Calculated properties

Calculations on a V_O⁰ center (2-fold site) in BaCr2O8Tl2 (space group R-3m) (cell size N_atoms = 26) with DD-r2SCANH (remark: doubtful) yield a calculated widest gap near the Fermi level of 3.366 eV.
With B1WC, we obtain for a V_Li⁰ center in CLiNS (space group Pnma) (cell size N_atoms = 32) a calculated widest gap near the Fermi level of 3.941 eV and a calculated gap between filled and empty levels of 0.000 eV.
Calculations on Mg substituting for Cu in CuBiSe2 (space group Pnma) (25% Mg) with hybrid DFT (HSE06) yield a calculated widest gap near the Fermi level of 0.657 eV and a calculated gap between filled and empty levels of 0.000 eV.
Calculations on GdTaO4 (space group P2/c) with revPBE0 yield a calculated widest gap near the Fermi level of 6.503 eV, a calculated gap between filled and empty levels of 6.503 eV and a largest spin moment on one atom of 6.839 μB.
Calculations on rhombohedral bismuth triselenide (space group R-3m) with HISS yield a calculated widest gap near the Fermi level of 1.020 eV and a calculated gap between filled and empty levels of 1.020 eV. Experiment gives it a band gap of 0.22 eV (rhombohedral tetradymite, 10 K, luminescence).
Calculations on ordered Sc0.5In0.5N (space group P-4m2) with M11 yield a calculated widest gap near the Fermi level of 7.351 eV and a calculated gap between filled and empty levels of 7.351 eV.
With r2SCAN+D3(BJ)-ATM, we obtain for S5Se5Sn3Zr2 (space group P3m1) a calculated widest gap near the Fermi level of 0.732 eV and a calculated gap between filled and empty levels of 0.732 eV.
With DFT (LDA), we obtain for a neutral Y vacancy (9-fold site) in Y2I3 (space group C2/m) (30-atom cell) a calculated widest gap near the Fermi level of 0.233 eV and a calculated gap between filled and empty levels of 0.058 eV.
Calculations on NiP7Zn4 (space group P1) (intermediate pair configuration) with r2SCAN+rVV10 yield a calculated widest gap near the Fermi level of 0.273 eV and a calculated gap between filled and empty levels of 0.273 eV.
With r2SCAN+rVV10, we obtain for a Pb_In center in InLa3O6 (space group Cmc21) (1 out of 4) a calculated widest gap near the Fermi level of 1.573 eV and a calculated gap between filled and empty levels of 0.686 eV.
With hybrid DFT (HSE06), we obtain for an Y_Zn center in rock-salt zinc(II) oxide (space group Fm-3m) (6.25% Y-doped) a calculated widest gap near the Fermi level of 2.359 eV and a calculated gap between filled and empty levels of 0.000 eV. Measurements on undoped ZnO (P63mc) find a band gap of 3.37 eV (powder, 10 K, photoluminescence).
With HSE06+D3(BJ), we obtain for a H_i⁰ center in bromine chloride (space group Cmcm) (cell size N_atoms = 32) a calculated widest gap near the Fermi level of 1.403 eV, a calculated gap between filled and empty levels of 0.728 eV, a net spin moment of the cell of 1 μB and a largest spin moment on one atom of 0.242 μB.
Calculations on Br4Rb (space group P1) with DFT-PBEsol yield a calculated widest gap near the Fermi level of 1.784 eV and a calculated gap between filled and empty levels of 1.784 eV.
Calculations on Al10As5Ga2Sb6Si (space group Cm) (pair in the far arrangement) with hybrid DFT (HSE06) yield a calculated widest gap near the Fermi level of 0.838 eV and a calculated gap between filled and empty levels of 0.000 eV.
Calculations on a Se_i⁰ center in ordered ReSe0.5Te1.5 (space group P-1) (cell size N_atoms = 36) with DFT-PBEsol yield a calculated widest gap near the Fermi level of 0.394 eV and a calculated gap between filled and empty levels of 0.394 eV.
With r2SCAN+rVV10, we obtain for Al3In4Sb7 (space group Cm) a calculated widest gap near the Fermi level of 0.620 eV and a calculated gap between filled and empty levels of 0.620 eV.
Calculations on a neutral Al vacancy (site 2 of 3) in InGaAl3N5 (space group Imm2) (50-atom cell) with DD-PBE0 yield a calculated widest gap near the Fermi level of 1.635 eV, a calculated gap between filled and empty levels of 1.635 eV, a net spin moment of the cell of 3 μB and a largest spin moment on one atom of 0.556 μB.
Calculations on Cl3La4NS3 (space group P63mc) with DD-PBE0 yield a calculated widest gap near the Fermi level of 4.381 eV and a calculated gap between filled and empty levels of 4.381 eV.
Calculations on a Ge_Nb⁰ center in GeNbO6Sc (space group P42nm) (cell size N_atoms = 36) with DD-RSH-CAM yield a calculated widest gap near the Fermi level of 3.225 eV, a calculated gap between filled and empty levels of 1.024 eV, a net spin moment of the cell of 1 μB and a largest spin moment on one atom of 0.372 μB.
With hybrid DFT (HSE06), we obtain for a neutral Ta vacancy in NiTaO4 (space group I41md) (36-atom cell) (remark: doubtful) a calculated widest gap near the Fermi level of 0.541 eV, a calculated gap between filled and empty levels of 0.541 eV, a net spin moment of the cell of 7 μB and a largest spin moment on one atom of 1.166 μB.
Calculations on a Pb_In center (next to 1 In and 3 S) in ordered In0.75Ga0.25Se0.25S0.75 (space group Pm) (1 out of 12) with r2SCAN0 (remark: doubtful) yield a calculated widest gap near the Fermi level of 1.343 eV.
Calculations on a V_Pb⁰ center (site 1 of 3) in alamosite (lead metasilicate) (cell size N_atoms = 60) with hybrid DFT (HSE06) yield a calculated widest gap near the Fermi level of 2.990 eV and a calculated gap between filled and empty levels of 1.118 eV.
With DFT (r2SCAN), we obtain for silicon dioxide (space group Ibam) a calculated widest gap near the Fermi level of 6.440 eV and a calculated gap between filled and empty levels of 6.440 eV. Experimentally, SiO2 (amorphous) has a band gap of 8.9 eV (approximate).
Calculations on As7Ga3In4 (space group Cm) with hybrid DFT (HSE06) yield a calculated widest gap near the Fermi level of 0.564 eV and a calculated gap between filled and empty levels of 0.564 eV.